DFT (PBE) gives ZnSiSb2 (P3m1) (+2.4% uniaxial strain along [0001]) an a-axis length of 4.299 Å, a c-axis length of 7.264 Å, a ρ_calc of 4.813 g/cm3, an average nearest-neighbor distance of 2.626 Å, a min. Si–1NN distance of 2.603 Å and a longest Si bond length in the first coordination shell of 2.723 Å. PBE+U predicts that CsK₂Mn₂O₄ (Fddd, orthorhombic) has a max. atomic spin moment ms of 4.330 μB. LAK predicts that Sn3N4 (P31c) (remark: doubtful) has a hole conductivity effective mass (directional harmonic mean) of 1.554 m_e. DFT (PBE) gives Cd5S3SeTe (Imm2) (at 2 GPa) an atomic volume of 27.6 Å^3/atom. DFT (PBE) predicts that Sr₂RuSnO₆ (I4/m, tetragonal) (uniaxial [110] strain of +3%) has a DOS near EF (about ±0.2 eV) of 0.435 states/eV per atom, a spin polarisation near the Fermi level of -99.69 % and a max. atomic spin moment ms of 1.356 μB. DFT (PBE) gives InGaN2 (P3m1) (+1.5% shear strain between [11-20] and [1-100]) (remark: doubtful: the gap is so narrow that the bands may be crossed or inverted) a calculated minimum direct energy gap of 0.112 eV. In experiments on In0.5Ga0.5N (alloy, wurtzite, P63mc), the band gap is 1.75 eV (film, 295 K, optical absorption). HSE06@PBE predicts that Al5GaN6 (P31m) (-1.5% uniaxial strain along [0001]) has a calculated minimum direct energy gap of 5.122 eV. DFT (r2SCAN) predicts that YW₂VO₈ (P2/c, monoclinic) has a max. atomic spin moment ms of 2.140 μB. DFT (PBE) predicts that InGaPSb (R3m, rhombohedral) has an atomic volume of 28.4 Å^3/atom. SevenNet-0 (machine-learned potential) predicts that SnCO4 (C2/m) has an atomic volume of 14.0 Å^3/atom. rev-vdW-DF2 gives β-SnF2 (P212121) (-1% uniaxial strain along [100]) a strain energy of 0.239 meV/atom and a uniaxial stress (+ tensile, − compressive) of -0.111 GPa. MACE-MPA-0 (machine-learned potential) gives TaNbAl₆ (Cmmm, orthorhombic) (remark: without LO-TO splitting) a highest Γ-point phonon frequency of 376 cm-1. RPBE predicts that TeP₂ (P6₃/mmc, hexagonal) has a DOS near EF (about ±0.2 eV) of 0.586 states/eV per atom. LDA (VWN) gives InGaBi₂ (R3m, rhombohedral) a density of states at the Fermi level of 0.123 states/eV per atom. WC predicts that LaLuH₆ (R-3m, rhombohedral) (remark: doubtful: it includes the strain energy of another functional's geometry) has a formation enthalpy of -0.59 eV atom⁻¹. optB88-vdW gives hcp Fe (P63/mmc) a DOS near EF (about ±0.2 eV) of 1.239 states/eV per atom and a mean carrier speed at the Fermi energy of 3.675 10⁵ m/s. DFT (PBEsol) predicts that Sc₄InN₅ (R-3m, rhombohedral) has a formation enthalpy of -1.62 eV atom⁻¹. DFT (PBE) predicts that LuBiAl2O6 (P4/mmm) has a calculated minimum direct energy gap of 2.909 eV. DFT (PBEsol) predicts that WN₂ (P-6m2, hexagonal) (ε = +2% along [1-100], all other strain components zero) has an average nearest-neighbor distance of 1.641 Å, a min. N–1NN distance of 1.417 Å and a longest N bond length in the first coordination shell of 1.417 Å. mBJ gives PbTe₂O₅ (P2₁/c, monoclinic) (remark: doubtful) an electron effective mass m* of 1.11 m_e. DFT (LDA) gives Ca₂H₃PO₆ (P-62m, hexagonal) (ε = +3.6% along [0001], all other strain components zero) (remark: doubtful) a hole conductivity effective mass (directional harmonic mean) of 1.369 m_e. PET-OMAD-S (machine-learned potential) gives Hf₃VAlSi₃ (Pm, monoclinic) a Voigt–Reuss–Hill shear modulus of 82.90 GPa and a VRH-averaged elastic modulus E of 208.3 GPa. PET-OMAD-S (machine-learned potential) gives Sn₃Ge (P-4m2, tetragonal) an atomic volume of 31.6 Å^3/atom. PBE+D3 predicts that BaSi₆ (Cmcm, orthorhombic) has an atomic volume of 19.6 Å^3/atom. In the lab, BaSi6 (Cmcm) shows a volume of 19.84 Å³/atom (293 K, diffraction).